Simulation summary

## fcc Ti
DFT (r2SCAN) results
volume: 17.5 Å³ per atom
measured: Ti (P63/mmc): volume = 17.64 Å³/atom (diffraction)

## KNaPbCl6 [P-31c]
r2SCAN+rVV10 results
volume: 29.7 Å³ per atom

## TmH2Cl [#166]
r2SCAN+rVV10 results
volume: 13.6 Å³ per atom

## TaPtCoO6 [#102]
r2SCAN+U results
volume: 10.5 Å³ per atom